Computed values

At the r2SCAN+U level, Ge3MoO6 (P312) shows a formation energy from the elements of -1.6 eV/atom.
At the r²SCAN level, PdRuMoO6 (P-1) (remark: the magnetic order is undecided) shows a largest local moment of 1.00 μ_B, a magnetization of 0.23 T, an unsigned degree of spin polarisation at EF of 78 % and an energetic preference for ferromagnetism over the lowest-lying alternative ordering of 1 meV per magnetic atom.
At the r2SCAN+U level, SrCuMn2O5 (P1) shows a ρ of 5.31 g/cm^3, an energy relative to competing phases of 59 meV atom⁻¹ and a density of states at the Fermi level of 0.10 per eV per atom.
According to r²SCAN, CaYCo2N2 (P-4m2) has a bulk modulus of 128 GPa.
According to r2SCAN+rVV10, ScZrF7 (I4/mmm) has a ρ of 3.70 g/cm^3 and an E_coh of 5.89 eV/atom.
At the r2SCAN+rVV10 level, CO2 (P4_2/mnm) shows a volume of 13 Å^3/atom. Experimentally, CO2 (Pa-3) has a volume of 14.82 Å³/atom (150 K, diffraction).
At the r²SCAN level, the (111) surface of ScIr6SnB (F-43m) shows a surface energy σ of 2.2 J/m².
According to r2SCAN+U, K2NaTiF6 (Immm) has a calculated lowest direct bandgap of 1.97 eV.